DFT results

Compound; Symmetry; Case; Functional; Remark; Result; lab value
RuO2; Pa-3; -; GFN1-xTB (tight binding); -; "Hill shear modulus 79.47 GPa; Young's modulus E in the Hill approximation 208.3 GPa; c11 281.4 GPa; c12 134.7 GPa; c44 83.81 GPa; Poisson's ratio νH in the Hill approximation 0.311"; C44 = 144 GPa (Brillouin scattering)
Hf5C2N3; C2/m; under biaxial strain of -4.5% in the (001) plane; LAK; -; DOS near EF (about ±0.2 eV) 0.216 states/eV per atom; -
ErTb2CoGe2; Pnma; -; DFT (PBE); -; enthalpy of formation -0.7 eV per atom; -
TiSnS4; P-3m1; under biaxial strain of +0.8% in the (0001) plane; PBE+D3(BJ); without LO-TO splitting; highest phonon wavenumber at q = 0 (without LO–TO splitting) 367 cm⁻¹; -
HfTaSnO6; Imm2; -; DFT (PBEsol); -; atomic volume 11 Å3/atom; -
Ta2MoHg; Fm-3m; -; DFT (PBEsol); -; calculated band-gap energy 0.0 eV; -
NbSnS2Se2; Cm; -; r²SCAN+D3(BJ); -; DOS near EF (about ±0.2 eV) 0.412 states/eV per atom; -
FeNiSi4; R-3m; -; PET-OMat-S (machine-learned potential); -; "Hill shear modulus 43.59 GPa; Young's modulus E in the Hill approximation 118.8 GPa; c11 209.8 GPa; c12 114.2 GPa; c13 109.2 GPa; c33 214.9 GPa"; -
PtGa2; P4/mmm; -; DFT (PBE); -; "DOS near EF (about ±0.2 eV) 0.399 states/eV per atom; average band velocity magnitude at EF 7.653 10⁵ m/s"; -
Sn2CuO3; Cmm2; -; PBEsol+D3(BJ); -; calculated band-gap energy 0.0 eV; -
ZrAgTeSe; R3m; at 8 gigapascals; DFT (PBEsol); -; "lattice constant a 3.629 Å; lattice parameter c 21.91 Å; ρ_calc 8.087 g/cm³; mean nearest-neighbour (NN) spacing 2.731 Å"; -
NaLaMn2O6; P4/mmm; FM; DFT (PBE); -; largest on-site spin moment 2.804 Bohr magnetons; -
PbTiO3; R3m; +2% uniaxial strain along [0001]; DFT (PBEsol); -; average strain perpendicular to the loading direction -0.308 %; -
InGaTe2; I222; -; DFT (PBE); -; d_max from Ga to its first coordination shell 3.636 Å; -
EuCdSTe; R3m; -; DFT (PBE); -; magnetic moment per atom 1.7 μ_B/atom; -
InB3N4; Pmm2; -; PET-MAD-S 1.6 (machine-learned potential); doubtful: it includes the strain energy of another functional's geometry; enthalpy of formation -0.2 eV per atom; -